Compound	Symmetry	Functional	Result	measured
K2AgH3	Cmce	DD-RSH-CAM with spin-orbit coupling	computed excess of the least direct gap over the band gap by DD-RSH-CAM 0.25 eV	-
Ba3CuGe5	P31m	r2SCAN+rVV10	net moment 0.00 μB per atom	-
NaNiF4	I4/mcm	r2SCAN+U	volume 11.6 Å³ per atom	-
Ba2PdO2Cl2	I4/mmm	HSE06	computed band gap 0.54 eV	-
SmCuP2	I4/mmm	PBEsol	energy to lift an f electron into the empty bands, in the Hubbard-I limit 5.6 eV	-
Sc2Co8Ni13B6	Fm-3m	PBEsol	energy of formation -0.35 eV per atom	-
HfTa2W2C5	P3m1	r2SCAN	computed band gap 0.00 eV	-
CsTlI2	P4/mmm	PBE	density 5.49 g/cm³; energy above competing phases 57 meV/atom; cohesive energy 2.41 eV/atom	-
Ti2InB2	P-6m2	r2SCAN	density 5.98 g/cm³; cohesive energy 5.63 eV/atom; states at Fermi level 0.27 per eV per atom	-
Cs2HgCrCl6	I4/mmm	r2SCAN+U+rVV10	largest atomic moment 3.36 μB; magnetisation 0.00 T; lead of parallel spins over the best other order -3 meV per magnetic atom	-
SrSiO3	P21	PBE	net moment 0.00 μB per atom	-
zinc metaborate	Pna21	r2SCAN	energy of formation -2.30 eV per atom	-
CaMg9O10	Pmmm	PBEsol	volume 9.8 Å³ per atom	-
KTe3	Cmcm	rev-vdW-DF2	volume 36.6 Å³ per atom	-
pilsenite (Bi4Te3)	-	r2SCAN+rVV10	volume 34.6 Å³ per atom	volume = 34.22 Å³/atom (diffraction)
LiB2N2	C2/m	r2SCAN	computed least direct gap 3.64 eV	-
Cs2KAuF6	I4/mmm	r2SCAN with spin-orbit coupling	spin splitting at the valence edge in r2SCAN 0.000 meV; Rashba coefficient of the valence edge in r2SCAN 0.00 eV Å; spin splitting at the conduction edge in r2SCAN 0.000 meV; Rashba coefficient of the conduction edge in r2SCAN 0.00 eV Å; valley splitting of the valence edge in r2SCAN 0.000 meV	-
RbCH4(HF2)	Cmc21	r2SCAN+D3	volume 10.9 Å³ per atom	-
CsBa2TaNb2O8S2	P4/mmm	PBE	volume 17.9 Å³ per atom	-
high-temperature tetragonal lanthanum copper oxide	-	r2SCAN+rVV10	computed least direct gap 0.97 eV	-
CsSc5S8	C2/m	r2SCAN	energy to give off solid S 2.31 eV per atom; mass that the first step gives off as S 3.7 %	-
Zr2Fe3Si	R-3m	PBE	largest atomic moment 1.64 μB; magnetisation 0.54 T; size of the spin polarisation at Fermi level 4 %; lead of parallel spins over the best other order 8 meV per magnetic atom	-
potassium bismuth disulfide	R-3m	DD-r2SCANH with spin-orbit coupling	computed band gap 1.83 eV	optical gap = 1.55 eV (at room temperature, by diffuse reflectance, on a powder)
Ba2TiReO6	Fm-3m	HSE06	largest atomic moment 1.37 μB; magnetisation 0.00 T; lead of parallel spins over the best other order -117 meV per magnetic atom	-